- Ga2AlBN4 [Pm]: LDA effective mass of electrons 0.33 m₀
- rubidium aluminate (RbAlO2) [#227], ε_biax = +2.4% in the (001) plane: RPBE strain energy 5.190 meV per atom, average in-plane stress (tensile positive) 2.018 GPa
- VW2Mo3C6 [#156]: PBEsol calculated band gap 0.0 eV
- Nb2CGe MAX phase [P63/mmc]: r2SCAN+SOC atomic volume 14 Å^3/atom
- SiGe [#44], ε_biax = -0.5% in the (001) plane: PET-OMat-S (machine-learned potential) atomic volume 23 Å^3/atom
- Sn2Si4C3Ge3 [#156], ε_biax = +2.4% in the (0001) plane: rev-vdW-DF2 a-axis length 3.468 Å, cell parameter along the c axis 20.98 Å, theoretical density 4.588 g/cm3, mean distance to the closest neighbouring atom 2.181 Å, distance from Ge to its farthest first-shell neighbor 2.457 Å, strain along the (0001) plane normal -0.721 %
- rutile-type nickel(II) fluoride, ε_biax = +2% in the (001) plane: PBEsol (remark: doubtful) a-axis length 4.658 Å, cell parameter along the c axis 2.997 Å, theoretical density 4.939 g/cm3, mean distance to the closest neighbouring atom 1.987 Å, shortest center-to-vertex distance in the Ni coordination polyhedron 1.987 Å, distance from Ni to its farthest first-shell neighbor 1.988 Å [expt.: unstrained NiF2 (P42/mnm): density = 4.72 g/cm³ (pycnometry in benzene); unstrained NiF2 (rutile, P42/mnm): a = 4.65, c = 3.08 Å]
- rock-salt GaN [Fm-3m]: PBE (remark: doubtful: it includes the strain energy of another functional's geometry) energy relative to wurtzite 332.5 meV per atom
- Sc2PCl3 [#123], uniaxial [110] strain of -1.5%: PET-MAD-S 1.6 (machine-learned potential) atomic volume 23 Å^3/atom
- La4Se3O4 [#38]: PBEsol calculated band gap 1.1 eV [expt.: optical gap = 1.9 eV (roughly, at an unstated temperature, by diffuse reflectance)]
- InGaAs2 [P3m1], -1.5% biaxial strain in the (0001) plane, other dimensions held: PBE (remark: without LO-TO splitting) highest-frequency Γ mode without LO–TO splitting 240 cm-1
- matlockite-type BaFI [P4/nmm], -2.25% uniaxial strain along [110], other dimensions held: PBE mean distance to the closest neighbouring atom 2.980 Å, shortest center-to-vertex distance in the Ba coordination polyhedron 2.696 Å, distance from Ba to its farthest first-shell neighbor 2.696 Å
- Ta2O5 [Pmm2], at 5 GPa: HSE06@PBE calculated direct band gap 4.495 eV [expt.: Ta2O5 (Amm2) at ambient pressure: band gap = 4.0 eV (powder, diffuse reflectance)]
- ZrSnS4, freestanding sheet, in-plane strain: +0.5%, biaxial: LDA EA 6.6 eV
- Si4C [C2/m], at 6 GPa: PBEsol atomic volume 15 Å^3/atom
- Mo2S3Se, sheet, +1.2% biaxial strain in its plane: HSE06@PBE calculated band gap 1.8 eV
- WMoN2 [#25], +1.5% [100] uniaxial strain, lateral dimensions fixed: LAK density of electronic states g(E) within roughly 0.2 eV on either side of the Fermi level 0.527 states/eV per atom, Fermi velocity averaged over the Fermi surface 5.442 10⁵ m/s
- ScInGa2O6 [P-3m1]: PBE C13 124.9 GPa, C33 253.0 GPa, C44 93.89 GPa, ν (Hill average) 0.306, polycrystalline longitudinal elastic wave velocity vl 7.003 km/s, polycrystalline transverse sound velocity 3.700 km/s
- cubic perovskite PTO: vdW-DF-cx calculated band gap 1.6 eV
- zinc telluride (ZnTe) [#216]: LDA (remark: without LO-TO splitting) highest-frequency Γ mode without LO–TO splitting 191 cm-1 [expt.: highest zone-centre phonon = 177 cm⁻¹ (zinc blende, single crystal, 300 K, off-resonance Raman)]
- MgZnW2O8 [#3], +2.4% [001] uniaxial strain, lateral dimensions fixed: PBE effective mass of electrons 2.12 m₀
- TiMoC [#160]: MACE-MPA-0 (machine-learned potential) (remark: doubtful: the cell is unstable against strain in DFT) C11 371.9 GPa, C12 150.4 GPa, C13 125.7 GPa, C33 300.8 GPa, C44 0.93 GPa
- CsKH6SnO6 [R3], +3% biaxial strain in the (0001) plane: PBE (remark: doubtful) mh* (harmonic average over directions) 3.281 m₀
- TaWRu2 [Pmmm]: PBEsol softest optical mode frequency at q = 0 (negative if unstable) 65.14 cm-1